Calculated properties

According to SevenNet-0+D3(BJ) (machine-learned potential), InGa$_{7}$Se$_{7}$S (space group #156) (-1% uniaxial strain parallel to [11$\bar{2}$0]) has a volume per atom of 25 Å3/atom.

According to PBEsol, monoclinic wolframite scandium niobate (-1% (001) biaxial strain) has a volume per atom of 11 Å3/atom.

According to MACE-MPA-0+D3(BJ) (machine-learned potential), aluminium tantalate (AlTaO$_{4}$) (space group #109) has a volume per atom of 10 Å3/atom. In experiments on AlTaO4 (C2/m), the volume is 11.73 Å³/atom (diffraction).

At the CHGNet 0.3.0 (machine-learned potential) level, Sr$_{2}$ZrNbO$_{6}$ (space group #87) shows a volume per atom of 14 Å3/atom.

According to PET-OMat-S (machine-learned potential), HgZnS$_{2}$ (space group #156) (+1% (11$\bar{2}$0) biaxial strain) has a volume per atom of 24 Å3/atom.

At the PBEsol level, GaB$_{2}$N$_{2}$Sb (space group #156) shows a volume per atom of 12 Å3/atom.

According to PET-MAD-S 1.6 (machine-learned potential), TaW$_{2}$Mo$_{3}$ (space group #6) (-1.5% uniaxial strain parallel to [100]) has a volume per atom of 16 Å3/atom.

At the SevenNet-0 (machine-learned potential) level, alpha-sodium trioxovanadate(V) (-0.5% (100) biaxial strain) shows a volume per atom of 15 Å3/atom. Experimentally, unstrained NaVO3 (Cc) has a volume of 13.74 Å³/atom (diffraction).

At the PBE level, Zn$_{2}$Pb (space group #227) shows a volume per atom of 21 Å3/atom.

According to PET-OMat-S (machine-learned potential), NiPt$_{3}$GeSi$_{3}$ (space group #6) has a volume per atom of 15 Å3/atom.

At the MACE-MPA-0+D3(BJ) (machine-learned potential) level, Sr$_{2}$ZrPbO$_{6}$ (space group #123) shows a volume per atom of 15 Å3/atom.

At the PET-OMAD-S (machine-learned potential) level, TaNbC$_{2}$ (space group #40) shows a volume per atom of 11 Å3/atom.

According to PBE, layered perovskite Sr2RuO4 (space group I4/mmm) (-2% uniaxial strain along [100]) has a volume per atom of 14 Å3/atom. As measured, unstrained Sr2RuO4 (I4/mmm) has a volume of 13.56 Å³/atom (diffraction).

According to PET-OMat-S (machine-learned potential), anti-NiAs-type niobium mononitride (starting from the NiAs-type structure) has a volume per atom of 11 Å3/atom. Measurements on it find a volume of 10.55 Å³/atom (diffraction).

At the PBEsol level, W$_{3}$Zr$_{5}$Si$_{6}$Ge$_{2}$ (space group #25) shows a volume per atom of 17 Å3/atom.

At the r²SCAN level, CrTaC2 (space group P4/mmm) shows a volume per atom of 10 Å3/atom.